- GaScGeSiO7 (P1), (001) biaxial strain, ε∥ = -3%, ε⊥ = 0: r2SCAN+D3(BJ)-ATM ε∞ (isotropic average) 3.451, n∞ (orientational average) 1.858
- ordered AlP0.75As0.25 (Amm2): LDA (remark: doubtful) ε∞ (isotropic average) 8.594
- rutile HfO2, uniaxial strain ∥ [100]: +3.6%, transverse dimensions constant: PBE ε∞ (isotropic average) 4.684 [measured: unstrained HfO2 (phase not stated): electronic permittivity 4 (refractive index squared)]
- ordered Ge0.5Si0.5O2 (C2221): PBE ε∞ (isotropic average) 2.534, n∞ (orientational average) 1.592
- ordered Ga0.5Al0.5P (Pmn21), under biaxial strain of +3% in the (001) plane: PBEsol (remark: doubtful) ε∞ (isotropic average) 9.622, n∞ (orientational average) 3.102
- Li3Bi (P63/mmc), -2.4% uniaxial strain along [0001]: PBE (remark: doubtful) ε∞ (isotropic average) 10.11, n∞ (orientational average) 3.180
- ordered Sc0.5In0.5N (R-3m), +1.5% strain applied along the [0001] axis: PBEsol ε∞ (isotropic average) 9.435
- spinel CdY2S4 (Fd-3m), under biaxial strain of -0.5% in the (001) plane: PBEsol (remark: doubtful) ε∞ (isotropic average) 6.464, n∞ (orientational average) 2.542
- MgSb2O6 (P42/mnm), (001) biaxial strain, ε∥ = +3%, ε⊥ = 0: PBE (remark: doubtful) ε∞ (isotropic average) 4.598, n∞ (orientational average) 2.144 [measured: unstrained MgSb2O6 (bystromite, P42/mnm): refractive index 1.885 (at 589 nm)]
- perovskite MgKF3 (Pm-3m), (001) biaxial strain, ε∥ = +3%, ε⊥ = 0: PBE ε∞ (isotropic average) 2.044, n∞ (orientational average) 1.430, birefringence (ne − no) -0.004 [measured: unstrained MgKF3 (Pm-3m): refractive index 1.404 (powder, at 589 nm, grain immersion); unstrained MgKF3 (cubic perovskite, Pm-3m): electronic permittivity 2.04]
- GaLiC (P63/mmc): PBEsol+D3(BJ) ε∞ (isotropic average) 11.32, n∞ (orientational average) 3.365
- TlCl (Fm-3m), +2.25% shear strain between [110] and [001]: PBE ε∞ (isotropic average) 4.082, lowest Γ-point phonon frequency excluding acoustic modes (imaginary reported as negative) 62.29 cm⁻¹ [measured: unstrained TlCl (Pm-3m): electronic permittivity 4.76 (293 K)]
- ordered W0.5Mo0.5S2 (P-6m2), under 6 GPa: LDA ε∞ (isotropic average) 13.72, n∞ (orientational average) 3.704
- Al2YLaO6 (Imm2): PBEsol ε∞ (isotropic average) 4.508, n∞ (orientational average) 2.123
- wurtzite AlN: PBEsol ε∞ (isotropic average) 4.603, n∞ (orientational average) 2.145, birefringence (ne − no) 0.053 [measured: electronic permittivity 4.6, refractive index 2.15 (infrared)]
- ordered ZnSe0.25Te0.75 (P3m1): PBEsol (remark: doubtful) ε∞ (isotropic average) 8.710, n∞ (orientational average) 2.951